First-principles data

Q: What does DFT-PBE give for Ca4BiAs in I4mm, No. 107 (remark: without LO-TO splitting)?
A: The highest zone-center phonon is 225 cm⁻¹.

Task: estimate the DFT-PBE result for zinc oxide in P42/mnm, No. 136 (+2% uniaxial strain along [001]).
Answer: lattice constant a 5.572 Å, lattice constant c 3.353 Å, density 5.192 g/cm³, mean distance to the nearest neighbour 1.977 Å, shortest distance from Zn to its first shell of neighbours 1.977 Å and longest distance from Zn to its first shell of neighbours 2.046 Å
In experiments on unstrained ZnO (P63mc), the density is 5.66 g/cm³ (300 K).

Task: estimate the PBE+U result for Sr3InCrO6 in R-3c, No. 167.
Answer: lattice constant a 9.807 Å and lattice constant c 11.32 Å

Task: estimate the MACE-MPA-0 (machine-learned potential) result for LuNi4Sn in F-43m, No. 216 (-0.5% biaxial strain in the (001) plane).
Answer: energy relative to the unstrained cell 0.276 meV/atom and mean in-plane stress, positive in tension -0.622 GPa

Task: estimate the PW91 result for alpha-quartz silica in P3221, No. 154 (-0.8% biaxial strain in the (0001) plane) (remark: doubtful: it includes the strain energy of another functional's geometry).
Answer: energy relative to the unstrained cell 4.662 meV/atom

Q: What does optB88-vdW give for WMoTe4 in P21/m?
A: The computed band gap is 0.0 eV.

Task: estimate the WC result for LuCuS2 in P3m1, No. 156.
Answer: volume 19 Å³ per atom
As measured, LuCuS2 (Pnma) has a volume of 20.06 Å³/atom (diffraction).

Task: estimate the DFT-PBE result for HAlO2 in Pmn21 (at 5 GPa) (remark: without LO-TO splitting).
Answer: highest zone-center phonon 2293 cm⁻¹
Experiment gives HAlO2 (boehmite, orthorhombic, Cmc21) at ambient pressure a highest zone-centre phonon of 3290 cm⁻¹ (powder, 300 K, FTIR).

Task: estimate the DFT-PBEsol result for CsHgSb in P63/mmc, No. 194 (remark: doubtful).
Answer: elastic constant C44 9.72 GPa, Poisson's ratio (Hill average) 0.254, longitudinal speed of sound in a polycrystal 2.553 km/s, transverse speed of sound in a polycrystal 1.466 km/s and elastic Debye temperature 142.8 K

Q: What does DFT (LDA) give for ZnGeN2 in Ima2?
A: The volume is 13 Å³ per atom.
In the lab, ZnGeN2 (Pna21) shows a volume of 11.40 Å³/atom (diffraction).

Q: What does DFT-PBE give for YInH6O6 in P-6, No. 174 (remark: doubtful: it includes the strain energy of another functional's geometry)?
A: The formation energy is -1.5 eV per atom.

Q: What does DFT-PBE give for cubic gallium arsenide (+0.75% biaxial strain in the (110) plane)?
A: The volume is 24 Å³ per atom.
Experiment gives unstrained GaAs (F-43m) a volume of 22.59 Å³/atom (diffraction).